Formula	Symmetry	Case	Functional	Remark	Result	experimental value
Se₅TaV	Cmmm, orthorhombic	-	PBEsol	-	calculated band gap 0.0 eV	-
CuTlO2	R-3m	at 6 GPa	PBE	doubtful	net magnetic moment 0.2 μB per atom	-
wurtzite silicon carbide	-	biaxially strained by +2% in the (0001) plane	PBE	-	lowest optical phonon at the zone centre (negative if imaginary) 257.4 cm⁻¹; mean electronic relative permittivity 7.149	unstrained SiC (2H, P63mc): electronic permittivity = 6.84 (along c)
AlAs₄In₆Sb₃	R3m, rhombohedral	biaxially strained by -1% in the (0001) plane	PBEsol	-	energy relative to the unstrained cell 2.001 meV/atom; mean in-plane stress, positive in tension -1.058 GPa	-
indium monotelluride	R3m, rhombohedral	under 1.5 GPa	PBE+D3(BJ)	-	lattice constant a 4.261 Å; lattice constant c 25.46 Å; density 6.033 g/cm³; mean distance to the nearest neighbour 2.798 Å; shortest distance from In to another atom 2.759 Å	InTe (I4/mcm) at ambient pressure: density = 6.29 g/cm³ (298 K)
SeTe₇V₃W	Pm, monoclinic	biaxially strained by +0.5% in the (001) plane	r2SCAN+rVV10	-	lattice constant a 6.373 Å; lattice constant b 3.469 Å; lattice constant c 13.22 Å; density 7.439 g/cm³; mean distance to the nearest neighbour 2.657 Å; shortest distance from Te to its first shell of neighbours 2.627 Å	-
L12 LaSn3	Pm-3m	-	PBEsol	-	volume 26 Å³ per atom	volume = 27.17 Å³/atom (diffraction)
O₅TaV	Pmc2₁, orthorhombic	-	r²SCAN	-	mean electron effective mass 1.56 electron masses	-
GeLaRu₃Si	P6̄c2, hexagonal	-	r²SCAN	-	calculated band gap 0.0 eV	-
Bi₃SbSeTe₅	Pm, monoclinic	uniaxial [100] strain of -2.4%	GFN1-xTB (tight binding)	-	energy relative to the unstrained cell 2.076 meV/atom; uniaxial stress, positive in tension -0.932 GPa	-
WMoO6	-	sheet, +1% uniaxial strain in its plane, at right angles to a shortest lattice vector	HSE06@PBE	doubtful	ionization potential 10.0 eV	-
HfO₆Pb₂Sn	Fm3̄m, cubic	-	PBE	-	mean electron effective mass 0.27 electron masses	-
PtTi3SiGe3	Pm	on the lattice of PtNi3SiGe3	PBEsol	-	mean distance to the nearest neighbour 2.454 Å; mean distance from the Ti site to its 10 nearest neighbours 2.591 Å	-
boron arsenide	P6̄m2, hexagonal	-	rev-vdW-DF2	-	bulk modulus 60 GPa	BAs (zinc blende, F-43m): bulk modulus = 148 GPa
InSe₄V	P2/m, monoclinic	+3% shear deformation between [001] and [010]	PBE+D3(BJ)	-	net magnetic moment 0.1 μB per atom	-
Co₄HfSi₄Zr	C2/m, monoclinic	uniaxial [100] strain of +2%	MACE-MPA-0 (machine-learned potential)	-	volume 14 Å³ per atom	-